{"formula": "BPO4", "sg": "F-43m", "xc": "MS0", "energy of formation [eV per atom]": -2.36}
{"formula": "CrB-type YSi", "sg": "Cmcm, #63", "xc": "PBEsol", "volume [Å³ per atom]": 21.1}
{"formula": "cubic La₃AlO", "sg": "Pm-3m, #221", "case": "+2.25% shear strain between [110] and [001]", "xc": "PBEsol", "density of states within about 0.2 eV of the Fermi level [states/eV per atom]": 0.604, "Drude plasma energy (mean over directions) [eV]": 4.161, "resistivity times mean free path, ρλ (mean over directions) [10⁻¹⁶ Ω m²]": 15.93, "energy relative to the unstrained cell [meV/atom]": 1.488, "shear stress [GPa]": 0.836}
{"formula": "tetragonal AgCuMnSiTe₄", "sg": "I-4, #82", "xc": "PET-OMat-S (machine-learned potential)", "lowest optical phonon at the zone centre (negative if imaginary) [cm⁻¹]": 41.43}
{"formula": "monoclinic PSe₂", "sg": "C2, #5", "xc": "rVV10", "remark": "without LO-TO splitting", "top optical phonon [cm⁻¹]": 362}
{"formula": "hexagonal Co₄PtNi", "sg": "P6/mmm, #191", "case": "at 6 GPa", "xc": "PBEsol+DMFT", "calculated band gap [eV]": 0.00}
{"formula": "rhombohedral Zn₂Sc₃InO₈", "sg": "R-3m, #166", "xc": "LDA", "remark": "doubtful", "hole mass (harmonic mean over directions) [m_e]": 0.935}
{"formula": "orthorhombic ordered ZnSe₀.₇₅Te₀.₂₅", "sg": "Pmm2, #25", "xc": "Stillinger-Weber (force field)", "volume [Å³ per atom]": 24.3}
{"formula": "orthorhombic In₂Al₂NAs₃", "sg": "Amm2, #38", "xc": "PBEsol", "calculated band gap [eV]": 0.00}
{"formula": "Pt3S4TeSe", "sg": "Cm", "xc": "rVV10", "bulk modulus [GPa]": 47}
{"formula": "cubic HfAuCu₄", "sg": "F-43m, #216", "case": "+2% biaxial strain in the (001) plane, other dimensions held", "xc": "mBEEF", "density of states within about 0.2 eV of the Fermi level [states/eV per atom]": 0.489}
{"formula": "B3N2P", "sg": "Imm2", "xc": "evGW0@r2SCAN", "calculated smallest direct gap [eV]": 1.837}
{"formula": "monoclinic BiIn₂LaTe₆", "sg": "Cm, #8", "xc": "r2SCAN+D3(BJ)", "calculated smallest direct gap [eV]": 1.006}
{"formula": "trigonal Hg₃SSe₂", "sg": "P3m1, #156", "case": "-2.4% uniaxial strain along [11-20], other dimensions held", "xc": "Stillinger-Weber (force field)", "lowest optical phonon at the zone centre (negative if imaginary) [cm⁻¹]": 22.73}
{"formula": "orthorhombic ordered In₀.₄Ga₀.₄Al₀.₂Sb", "sg": "Imm2, #44", "xc": "HISS", "calculated smallest direct gap [eV]": 0.988}
{"formula": "cubic IrPS", "sg": "P2₁3, #198", "case": "+3.6% uniaxial strain along [001]", "xc": "HSE03", "calculated band gap [eV]": 2.52}
{"formula": "tetragonal ZrNb₃C₂N₂", "sg": "P4/mmm, #123", "case": "on the lattice of TiNb3C2N2", "xc": "r2SCAN", "mean distance to the nearest neighbour [Å]": 2.202, "mean distance from the Zr site to its 6 nearest neighbours [Å]": 2.205}
{"formula": "tetragonal Sr₂Au₂MgO₂Se₂", "sg": "I4/mmm, #139", "xc": "PBEsol", "elastic constant C44 [GPa]": 28.86, "Poisson's ratio (Hill average)": 0.308, "longitudinal speed of sound in a polycrystal [km/s]": 3.978, "transverse speed of sound in a polycrystal [km/s]": 2.095, "elastic Debye temperature [K]": 267.0}
{"formula": "KSbTe2", "sg": "R3m", "xc": "r2SCAN", "mean electron mass [electron masses]": 0.16}
{"formula": "trigonal Zr₂PdCu₃Al₂", "sg": "P3m1, #156", "xc": "EAM (force field)", "elastic constant C44 [GPa]": 27.79, "Poisson's ratio (Hill average)": 0.440, "longitudinal speed of sound in a polycrystal [km/s]": 4.253, "transverse speed of sound in a polycrystal [km/s]": 1.395, "elastic Debye temperature [K]": 185.7}
{"formula": "rhombohedral Pb₃GeS₄", "sg": "R-3m, #166", "xc": "HSE06", "density [g/cm³]": 6.891, "mean distance to the nearest neighbour [Å]": 2.894, "lattice constant a [Å]": 4.114, "lattice constant c [Å]": 40.57, "mean distance from the Ge site to its 6 nearest neighbours [Å]": 2.781}
{"formula": "CdO", "sg": "Fm-3m", "case": "-2.4% uniaxial strain along [001], other dimensions held", "xc": "r2SCAN", "lowest optical phonon at the zone centre (negative if imaginary) [cm⁻¹]": 260.2}
{"formula": "antiperovskite Mn₃PtN", "xc": "rVV10", "remark": "not the ground state", "volume [Å³ per atom]": 12.5, "lab value": "volume 12.53 Å³/atom (diffraction)"}
{"formula": "monoclinic ordered Zn₀.₇₅Cd₀.₂₅S₀.₅Se₀.₅", "sg": "Cm, #8", "xc": "PET-OMat-S (machine-learned potential)", "bulk modulus [GPa]": 58}